How well do first-principles methods describe GdScSi (I4/mmm)?

### Lattice constant c
| source | value | notes |
|---|---|---|
| PBEsol | 15.45 Å | calculated |
| lab | 15.443 Å | powder X-ray diffraction |

### Lattice constant a
| source | value | notes |
|---|---|---|
| PBEsol | 4.167 Å | calculated |
| lab | 4.234 Å | powder X-ray diffraction |